| Compound | Symmetry | Case | Method | Remark | Result | observed |
|---|---|---|---|---|---|---|
| Sr₃AlSb₃ | No. 64 | - | r²SCAN+rVV10 | - | r2SCAN-BTE phonon thermal conductivity at 300 K, maximised over all directions 1.75 W/mK | - |
| Mg2ZnS3 | Cc | - | Boltzmann equation in r²SCAN+rVV10 | - | κL anisotropy (max/min) at 300 K from the r²SCAN phonon BTE 1.20; lattice contribution to the thermal conductivity along the least conducting axis at 300 K, calculated by solving the BTE with the r²SCAN functional 11.56 W/mK; mean ratio of phonon line width to phonon frequency at 300 K (DFT-BTE, r2SCAN) 0.91 %; r²SCAN+rVV10 κl,avg at T = 300 K 12.75 W/mK | - |
| β-NaFeO2-type ZnGeN₂ | - | - | r2SCAN meta-GGA | - | r2SCAN-BTE phonon thermal conductivity at 300 K, maximised over all directions 68.51 W/mK | - |
| Y3InS6 | R3 | temperature: 300, mass of: Y, mass: 45.0 | Boltzmann equation in r²SCAN, with Y's mass set to 45 | - | share of κ_lat due to interband phonon tunnelling at 300 K (r2SCAN, Boltzmann equation, mass substitution on one element) 11.03 %; 4-phonon to total scattering rate ratio τ_4ph⁻¹/τ_tot⁻¹ for heat-carrying modes with one element's mass rescaled (phonon BTE, r2SCAN, 300 K) 6.0 %; phonon mean free path at 50% cumulative lattice thermal conductivity at 300 K (BTE, r2SCAN, one element's mass changed) 40.9 nm; r2SCAN phonon thermal conductivity in the a direction at 300 K from Boltzmann transport theory with one element's mass artificially altered 2.55 W/mK; r2SCAN lattice thermal conductivity κ_lat in the b direction at 300 K from the Boltzmann transport equation with one element's mass altered 2.55 W/mK; phonon thermal conductivity in the c direction at 300 K from the BTE with r2SCAN force constants and one element assigned a different mass 2.84 W/mK | - |
| CaAl2O4 | P21/m | - | r2SCAN meta-GGA | - | static dielectric constant ε0 9.8 | - |
| RuAs₄ | No. 20 | - | r2SCAN meta-GGA | - | bulk elastic modulus 120 GPa | - |
| SbS | No. 14 | - | vdW-DF-cx | - | volume per atom 27.8 Å^3/atom | - |
| In | No. 139 | (001) surface plane | r2SCAN meta-GGA | - | specific surface energy 0.35 J/m^2 | In (I4/mmm): mean surface energy 0.63 J/m² (generally measured just below the melting point) |
| NOBr | No. 14 | - | rev-vdW-DF2 | - | volume per atom 20.4 Å^3/atom | - |
| Sr2Fe2O5 | Ima2 | - | r²SCAN+U | - | volume per atom 13.6 Å^3/atom | volume 13.57 Å³/atom (diffraction) |
| BiNiSe | No. 216 | - | r²SCAN+rVV10 | - | formation enthalpy 0.02 eV atom⁻¹ | - |
| Tb4PdGa12 | Im-3m | - | r2SCAN meta-GGA | - | hyperbolic bandwidth 0.00 eV; chroma C* 2; lightness in CIE L*a*b* colour space 83; a* 0.00; colour coordinate b* -2; lowest principal plasma energy 3.66 eV | - |
| PuPd₈ | No. 139 | - | r2SCAN meta-GGA | the magnetic order is undecided | net spin moment 0.00 μ_B/atom | - |
| Zr₃Zn₂O | No. 213 | (310) surface plane | r2SCAN meta-GGA | - | workfunction 3.68 eV | - |
| GaRuO₄ | No. 14 | - | r2SCAN meta-GGA | - | net spin moment 0.00 μ_B/atom | - |
| La₃BiTe₂ | No. 65 | - | r²SCAN+rVV10 | - | net spin moment 0.00 μ_B/atom | - |
| Cs2Te2 | Pbam | (031) surface | r2SCAN meta-GGA | - | specific surface energy 0.19 J/m^2 | - |
| ordered Hf₀.₂₅Zr₀.₇₅O₂ | No. 121 | - | PBE0 | - | computed direct band gap 6.64 eV; computed band gap with SOC 6.62 eV; density ρ 7.21 g/cm³; energy above the convex hull of competing phases 36 meV atom⁻¹ | - |
| SrSnGeO₅ | No. 15 | - | r2SCAN meta-GGA | - | formation enthalpy -2.29 eV atom⁻¹ | - |
| NbNi₂B₂ | No. 12 | spin-orbit: if heavy | r2SCAN meta-GGA | - | line resistivity at 8 nm linewidth and 300 K (square cross-section, r2SCAN with any spin-orbit coupling correction) 35.3 uOhm cm | - |
| BaPd4Ga6 | P-6m2 | - | r2SCAN meta-GGA | - | net spin moment 0.00 μ_B/atom | - |
| BaLa3Te4 | R-3m | - | r²SCAN+rVV10 | - | formation enthalpy -1.90 eV atom⁻¹ | - |
| Gd₃InO₆ | No. 148 | - | r2SCAN meta-GGA | - | volume per atom 15.1 Å^3/atom | - |
| MgCrF6 | R-3 | - | HSE06 hybrid DFT | relaxed again to a volume 8% larger than its try's | frequency of the highest optical mode at Γ calculated with the HSE06 hybrid functional, neglecting LO–TO splitting 680 cm⁻¹; IR intensity of the strongest mode (HSE06) 1396 km/mol per formula unit; total IR intensity per unit volume (HSE06) 32.55 km/mol per Å³; fraction of the total IR intensity in the strongest line (HSE06) 41 %; strongest IR-active phonon frequency from the HSE06 hybrid functional 601 cm⁻¹ | - |
| ZrGeO₄ | No. 141 | - | r2SCAN meta-GGA | - | density ρ 5.34 g/cm³; energy above the convex hull of competing phases 23 meV atom⁻¹; atomisation energy per atom 6.23 eV atom⁻¹ | - |
| Ba₂Ge₃O₈ | No. 14 | - | r²SCAN0 | without LO-TO splitting | ω_max(Γ) 958 cm⁻¹ | - |
| CuAl2-type Zr₂Ni | - | (111) surface plane, spin polarization neglected | r2SCAN meta-GGA | - | specific surface energy 1.97 J/m^2 | - |
| Zr₂Co₂Pb | No. 127 | - | r2SCAN meta-GGA | - | modulus of rigidity (G) 67 GPa; E-modulus 171 GPa | - |
| Co₄Ni₃ | No. 166 | (101̄7) surface plane | r²SCAN+rVV10 | - | workfunction 5.07 eV | - |
| Mn3Co | Cmcm | - | r²SCAN+DMFT at 600 K with a fixed double counting, paramagnetic, from the conductivity under 0.5 eV | - | DMFT plasma frequency from the optical conductivity below 0.5 eV 4.63 eV | - |
| PoO₂ | No. 225 | - | r²SCAN+rVV10 | - | modulus of rigidity (G) 84 GPa; E-modulus 220 GPa | - |
| TiNb₄C₄ | No. 12 | - | r2SCAN meta-GGA | - | modulus of rigidity (G) 164 GPa; E-modulus 401 GPa | - |